First-principles data

Compound	Space group	Functional	Calculated band gap [eV]	expt.
rhombohedral YNaS$_{2}$	#166	PBE0@PBE	4.11	YNaS2 (R-3m): optical gap 4.01 eV (at room temperature, from photoluminescence excitation spectra, on an Eu-doped single crystal)